{"compound": "ordered ZnS0.5Se0.5", "space_group": "I-42d, tetragonal", "system": "+1% biaxial strain in the (110) plane", "method": "DFT-HSE06", "calculated lowest direct bandgap [eV]": 2.669, "E(ε) − E(0) [meV per atom]": 1.733, "half-trace of the in-plane stress tensor (compression negative) [GPa]": 1.281}
{"compound": "SbGaSO6", "space_group": "P312", "method": "r2SCAN0", "calculated lowest direct bandgap [eV]": 3.583}
{"compound": "MgZrIrAl", "space_group": "F-43m, cubic", "system": "on the lattice of MgZrIrIn", "method": "HSEsol", "calculated lowest direct bandgap [eV]": 1.758}
{"compound": "Sn6STe5", "space_group": "P-3m1, trigonal", "system": "at 2 GPa", "method": "LC-ωPBE", "calculated lowest direct bandgap [eV]": 3.318}
{"compound": "RbCdClBr2", "space_group": "P21/m, monoclinic", "method": "TASK", "calculated lowest direct bandgap [eV]": 4.949}
{"compound": "BeZnSeTe", "space_group": "Pmm2, orthorhombic", "system": "+1.2% uniaxial strain along [001]", "method": "DD-r2SCANH", "calculated lowest direct bandgap [eV]": 2.608}
{"compound": "TlSbCl6", "space_group": "C2/m, monoclinic", "method": "HISS", "calculated lowest direct bandgap [eV]": 3.453}
{"compound": "SiGe", "space_group": "Pmm2", "method": "HISS", "calculated lowest direct bandgap [eV]": 1.470}
{"compound": "CaCdZn2S4", "space_group": "Amm2, orthorhombic", "system": "+1.5% uniaxial strain along [100]", "method": "DFT-PBEsol", "calculated lowest direct bandgap [eV]": 1.639}
{"compound": "ZnSnAsSb", "space_group": "R3m, rhombohedral", "method": "DFT-HSE06", "calculated lowest direct bandgap [eV]": 0.586}
{"compound": "dolomite-type SrMgC2O6", "system": "+1% biaxial strain in the (0001) plane", "method": "TASK", "calculated lowest direct bandgap [eV]": 6.737}
{"compound": "SnGe3S2Se2", "space_group": "R3m", "system": "-1.5% biaxial strain in the (0001) plane", "method": "DFT-r2SCAN", "remark": "doubtful: it relaxed to a cell whose proportions differ from the given one's by over 8%", "calculated lowest direct bandgap [eV]": 0.645}
{"compound": "Mg2CdZn2Se5", "space_group": "I-4m2, tetragonal", "method": "HISS", "calculated lowest direct bandgap [eV]": 3.032, "orientationally averaged effective hole mass (harmonic average) [m_e]": 0.417, "Hill-averaged shear modulus GH [GPa]": 22.01, "VRH-averaged elastic modulus E [GPa]": 58.57, "C11 [GPa]": 94.17, "C12 [GPa]": 29.56}
{"compound": "SrGeSeO6", "space_group": "P312, trigonal", "system": "on the lattice of SrGeTeO6", "method": "DFT (LDA)", "calculated lowest direct bandgap [eV]": 2.305}
{"compound": "CaZn3Se4", "space_group": "R3m, rhombohedral", "method": "HISS+SOC", "calculated lowest direct bandgap [eV]": 2.569}
{"compound": "GeSn2SiO8", "space_group": "Cmm2, orthorhombic", "method": "DFT-HSE06", "calculated lowest direct bandgap [eV]": 3.432}
{"compound": "GaAlBSb3", "space_group": "Imm2, orthorhombic", "method": "DFT-HSE06", "calculated lowest direct bandgap [eV]": 0.563}
{"compound": "HgBiOSe", "space_group": "C2, monoclinic", "method": "r2SCAN0", "calculated lowest direct bandgap [eV]": 3.012}
{"compound": "Al3P2As", "space_group": "P3m1", "system": "+0.75% biaxial strain in the (0001) plane", "method": "TASK", "calculated lowest direct bandgap [eV]": 3.556}
{"compound": "In2Ga3Al2P7", "space_group": "R3m, rhombohedral", "system": "on the lattice of In2Ga3Al2As7", "method": "HISS", "calculated lowest direct bandgap [eV]": 1.673}
{"compound": "cubic antiperovskite Sr3GeO", "system": "on the lattice of Sr3SnO", "method": "DFT-HSE06", "calculated lowest direct bandgap [eV]": 0.366}
{"compound": "GeSiC", "space_group": "Imm2", "system": "+3% uniaxial strain along [100], other dimensions held", "method": "HSE12", "remark": "doubtful", "calculated lowest direct bandgap [eV]": 0.688}
{"compound": "Cs2SnHgBr6", "space_group": "R-3, rhombohedral", "method": "DFT-HSE06", "calculated lowest direct bandgap [eV]": 1.736, "orientationally averaged effective hole mass (harmonic average) [m_e]": 0.440}
{"compound": "BeZnS2", "space_group": "R3m", "system": "+1.6% biaxial strain in the (0001) plane", "method": "DD-RSH-CAM", "calculated lowest direct bandgap [eV]": 5.034}
{"compound": "Sr2PbO4", "space_group": "I4/mmm", "system": "on the lattice of Sr2GeO4", "method": "DFT (LDA)", "calculated lowest direct bandgap [eV]": 3.109, "observed": "unstrained Sr2PbO4 (orthorhombic Pbam): band gap = 1.75 eV (powder, 300 K, UV-Vis diffuse reflectance)"}
{"compound": "ordered Mg0.6Zn0.4O", "space_group": "I4/mmm, tetragonal", "system": "at 3 GPa", "method": "DFT-HSE06", "calculated lowest direct bandgap [eV]": 5.016}
{"compound": "ScGaAl2N4", "space_group": "Pm, monoclinic", "system": "-1.5% biaxial strain in the (100) plane", "method": "DFT-PBEsol", "calculated lowest direct bandgap [eV]": 3.363}
{"compound": "ordered W0.25Mo0.75Te2", "space_group": "Imm2, orthorhombic", "system": "+1.5% biaxial strain in the (010) plane", "method": "DFT-HSE06", "calculated lowest direct bandgap [eV]": 1.192}
{"compound": "CsCl2", "space_group": "C2/m", "system": "on the lattice of CsBr2", "method": "DFT-HSE06", "calculated lowest direct bandgap [eV]": 4.242}
{"compound": "ordered In0.2Al0.8P", "space_group": "R3m, rhombohedral", "system": "at 4.5 GPa", "method": "OFR2", "calculated lowest direct bandgap [eV]": 2.280}
{"compound": "Cd3Zn3S5Se", "space_group": "P3m1, trigonal", "method": "GLLB-SC", "calculated lowest direct bandgap [eV]": 2.317}
{"compound": "MgAg2SiTe4", "space_group": "I-4, tetragonal", "method": "DFT-HSE06", "calculated lowest direct bandgap [eV]": 1.803, "orientationally averaged effective hole mass (harmonic average) [m_e]": 0.390}